DFT results

C8H6S2 (#14), uniaxial [001] strain of +0.75% by HSE06+D3 -> cell volume per atom 12.0 Å^3/atom [expt.: unstrained C8H6S2 (P21/c): volume 11.85 Å³/atom (173 K, diffraction)]
CO2 (#205), at 1 GPa by rVV10 -> minimum optical phonon frequency ω_min at the Γ point (imaginary modes negative) 84.67 cm-1
C2H6N4Se2 (P21/c), +0.5% biaxial strain in the (001) plane by r2SCAN+D3(BJ) -> longest center-to-vertex distance in the C coordination polyhedron 1.484 Å
La2Fe17 (R-3m) by HSE06 hybrid DFT (remark: doubtful: it includes the strain energy of another functional's geometry) -> E_form 0.22 eV per atom
6H-ZnS (#186), uniaxial [11-20] strain of +3% by HSE06 hybrid DFT -> a-axis lattice constant 3.826 Å, unit-cell edge length c 18.69 Å, mass density 4.017 g/cc, average nearest-neighbor distance ⟨dNN⟩ 2.348 Å, d_min(S–first shell) 2.348 Å, longest center-to-vertex distance in the S coordination polyhedron 2.366 Å [expt.: unstrained ZnS (6H, P63mc): a = 3.821, c = 18.73 Å, density 4.099 g/cm³]
akimotoite (MgSiO3), +3% (11-20) biaxial strain by mBJ -> median of the energy distribution of optical transitions 15.32 eV
Sc2Bi4O9 (#12) by vdW-DF-C09 (remark: doubtful: it includes the strain energy of another functional's geometry) -> E_form -2.08 eV per atom
Ge8SiC7 (#156) by GFN1-xTB (tight binding) (remark: doubtful: it relaxed to a cell whose proportions differ from the given one's by over 8%) -> cell volume per atom 14.3 Å^3/atom
Mg4ZnS4Se (P1) by N12 -> electron band mass 0.25 mₑ
Hf4CoSe8 (#12) by r2SCAN meta-GGA -> total magnetic moment per atom 0.15 μ_B/atom
NbS2 (#160) by TASK -> D(E) averaged from about 0.2 eV below to about 0.2 eV above EF 0.652 states/eV per atom
SrPdFeAl5 (#44) by r2SCAN+rVV10 -> cell volume per atom 18.5 Å^3/atom
ReAu3Cu (C2/c), -2% biaxial strain in the (100) plane by N12 -> total magnetic moment per atom 0.16 μ_B/atom
ZrSnPt2Se8 (#1), +2% (001) biaxial strain by HSE06 hybrid DFT -> calculated bandgap energy 1.15 eV
Al2LiAgO4 (#187) by HSE12s -> calculated direct gap Eg,dir 4.743 eV
NiPtAgCuGa4 (#25) by GGA-PBEsol -> E_form -0.19 eV per atom
FeNi5Pd (#44) by SevenNet-0 (machine-learned potential) -> cell volume per atom 11.5 Å^3/atom
Fe3Au5 (#65) by r2SCAN meta-GGA -> total magnetic moment per atom 1.19 μ_B/atom
Ca2MnSe3 (#63), ferromagnetic by DFT-LDA -> total magnetic moment per atom 0.83 μ_B/atom
PuGe2 (#191) by GGA-PBEsol (remark: not the ground state) -> C12 96.78 GPa, C13 43.71 GPa, C33 98.20 GPa, C44 37.66 GPa, max. atomic spin moment ms 5.026 μB, ν (Hill average) 0.353
BaSrRhH5 (#44), uniaxial [100] strain of -2.4% by HSE06 hybrid DFT (remark: doubtful: the k-points may have missed a band edge, or a crossing of bands) -> calculated direct gap Eg,dir 1.278 eV
RhCuAl2 (#123) by GGA-PBEsol -> mass density 7.012 g/cc, average nearest-neighbor distance ⟨dNN⟩ 2.568 Å, a-axis lattice constant 2.961 Å, unit-cell edge length c 5.955 Å, mean Rh-site bond distance (CN = 14) 2.740 Å
Cs2RhCl2Br4 (#139) by SevenNet-0 (machine-learned potential) -> C44 3.11 GPa, ν (Hill average) 0.369, aggregate compressional wave velocity VP 1.822 km/s, aggregate shear-wave velocity VS 0.830 km/s, θD from elastic constants 84.41 K
Zn2Cd6S7Se (#156) by r2SCAN meta-GGA -> cell volume per atom 24.4 Å^3/atom